DFT results

Crystal, Symmetry, System, Method, Remark, Result, lab value
Sr3CoO5, P63mc, -, r2SCAN+U, -, "theoretical smallest direct band-gap energy Eg,dir 1.46 eV", -
FeO, C2/m, -, r2SCAN+U, -, max. atomic moment 3.46 μ_B; net magnetization 0.00 T; energy change from FM to the most stable non-FM ordering -33 meV per magnetic atom, "FeO (Fm-3m): ordered moment = 4.03 μB (for Fe, for the composition Fe₀.₉₉O, at 8 K, by neutron diffraction, on a powder)"
TiNiP, P-62m, -, r²SCAN, -, K0 196 GPa, -
CuCsF₃, Cmcm, -, r²SCAN, the magnetic order is undecided, max. atomic moment 0.77 μ_B; net magnetization 0.13 T; energy change from FM to the most stable non-FM ordering 0.0 meV per magnetic atom, -
NaCl-type VH, -, -, GGA-PBE, -, V/N 8 Å³/atom, -
MgCu₂O₄, Imma, -, r²SCAN, -, formation energy from the elements -1.2 eV atom⁻¹, -
PdLi₂O₂, Immm, -, evGW0 from PBE, -, lowest direct quasiparticle bandgap at the evGW₀ level 3.86 eV, -
H₃OCoBr₃, P2₁, -, r²SCAN, -, theoretical band gap 2.0 eV, -
NiKF₄, P2₁/c, -, r2SCAN+rVV10, -, crystallographic density Dx 3.72 g/cc; formation energy with respect to competing phases 33 meV atom⁻¹; atomization energy per atom 4.00 eV atom⁻¹, -
cristobalite-type BPO₄, -, "gap: HSE06, wavelength: 589, thickness: 500", "r2SCAN with independent particles and HSE06's gap, where absorption reaches 1 per μm", "by direct transitions alone, 0.97 eV above the indirect gap", E(α = 1 μm⁻¹) 10.48 eV, -
Th3U2Pd2Pt13, C2/m, -, r2SCAN+rVV10, -, crystallographic density Dx 17.91 g/cc; formation energy with respect to competing phases 9 meV atom⁻¹; atomization energy per atom 6.98 eV atom⁻¹; electronic density of states at the Fermi level N(EF) 0.48 per eV per atom, -
PbTlBr₂Cl, Cmcm, -, r2SCAN+rVV10, -, V/N 33 Å³/atom, -
BaPbO2, Cc, -, an optimally tuned hybrid with spin-orbit coupling, -, theoretical band gap 2.9 eV, -
LiMnPO₄·6H₂O, R3, -, r2SCAN+U+rVV10, -, net magnetic moment μ 0.0 Bohr magnetons per atom, -
SnLa₂S₅, Pbam, -, GGA-PBE, -, crystallographic density Dx 5.05 g/cc; formation energy with respect to competing phases -12 meV atom⁻¹; atomization energy per atom 4.91 eV atom⁻¹; electronic density of states at the Fermi level N(EF) 0.02 per eV per atom, -
ZnBeSe2, I-42d, -, r2SCANh, -, V/N 20 Å³/atom, -
Au₃SeBr, R3m, -, r2SCAN+D4, -, "theoretical smallest direct band-gap energy Eg,dir 2.49 eV", -
LiTlC₂O₆, R3̄, -, r²SCAN, -, V/N 10 Å³/atom, -
Mn₂Ca₃Tl₄S₇, P3m1, -, r²SCAN, -, max. atomic moment 4.07 μ_B; net magnetization 0.00 T; energy change from FM to the most stable non-FM ordering -232 meV per magnetic atom, -
Ge₂SiO₆, Pmc2₁, -, r2SCAN+rVV10, -, formation energy from the elements -2.2 eV atom⁻¹, -
BaFe4InO7, Imm2, -, r2SCAN+U, -, max. atomic moment 3.53 μ_B; net magnetization 0.00 T; energy change from FM to the most stable non-FM ordering -51 meV per magnetic atom, -
TlC₄F, P1, -, r²SCAN, -, formation energy from the elements -0.6 eV atom⁻¹, -
ScNi₂SbO₆, R3, -, "a Pourbaix diagram (r2SCAN+U, with tabulated energies of ions and oxides)", -, "maximum percentage of non-O, non-H atoms lost to dissolution or gas evolution at pH 14 from 0.6 to 1.5 V 75 %; volume ratio of oxygen-containing solid products to the parent phase at its least stable potential between 0.6 and 1.5 V at pH 14 0.8; maximum Pourbaix decomposition energy at pH 14 from 0.6 to 1.5 V 0.10 eV atom⁻¹", -
double perovskite CdBa₂TeO₆, -, -, GGA-PBE, -, crystallographic density Dx 6.69 g/cc; formation energy with respect to competing phases -46 meV atom⁻¹; atomization energy per atom 4.46 eV atom⁻¹, -
K3RhF6, Fm-3m, -, r²SCAN, -, formation energy from the elements -2.6 eV atom⁻¹, -
Rh₃Ru₄Zr₄As₆, I4/mmm, -, GGA-PBE, -, formation energy from the elements -0.7 eV atom⁻¹, -
LaI₂, P3̄m1, -, vdW-DF-cx, -, V/N 38 Å³/atom, LaI2 (I4/mmm): volume = 35.81 Å³/atom (diffraction)
ZnAuTb, Pnma, -, GGA-PBE, 4f moments left out, net magnetic moment μ 0.0 Bohr magnetons per atom, -
RuCu4Zn2, R-3m, -, r²SCAN, -, K0 164 GPa, -
Ba2SiS4, Ama2, -, HSE, -, "theoretical smallest direct band-gap energy Eg,dir 4.33 eV", -
Tl3SbS3, R3m, -, HSEsol, -, V/N 27 Å³/atom, -
Tl₂O, R3̄m, -, r2SCAN+rVV10, -, net magnetic moment μ 0.0 Bohr magnetons per atom, -